DFT results

We ran PBEsol on Y6Rh4Zn5Au (Amm2) and found that its volume is 20 Å³/atom.
When CuAuAg7 (P312) is calculated with r2SCAN, the volume is 17 Å³/atom.
When Rh4Pt5Zn (P4/mmm) is calculated with PET-OMat-S (machine-learned potential), the volume is 15 Å³/atom.
When BiAs7Se12 (Pm) is calculated with PBEsol, the volume is 24 Å³/atom.
We ran PET-OMat-S (machine-learned potential) on D019 Ni3Sn and found that its volume is 13 Å³/atom. As measured, it has a volume of 12.89 Å³/atom (diffraction).
When NaAgGa2Se4 (I-4) is calculated with PBEsol, the volume is 26 Å³/atom.
We ran r2SCAN on Cd2HgSSe2 (I-4m2) and found that its volume is 28 Å³/atom.
We ran r2SCAN on Sr2Zn2BiAsF2 (Imma) and found that its volume is 21 Å³/atom.
When HfZrCrMn3 (R3m) is calculated with PBEsol, the volume is 14 Å³/atom.
When InSbS (Cm) is calculated with r²SCAN+D3(BJ), the volume is 28 Å³/atom.
When LiBaP (P63/mmc) is calculated with HSE06, the volume is 25 Å³/atom.
We ran r²SCAN+D3(BJ) on CaSbSe2F (P4/nmm) and found that its volume is 22 Å³/atom.
We ran PBEsol on Hf2Bi3Sb3 (Cm) and found that its volume is 26 Å³/atom.
We ran rVV10 on ZrSHBr (R3m) and found that its volume is 18 Å³/atom.
When YMoAs3 (P21/m) is calculated with MACE-MPA-0 (machine-learned potential), the volume is 30 Å³/atom.
We ran r²SCAN+rVV10 on Ta2Nb2Ru (I4/mmm) and found that its volume is 17 Å³/atom.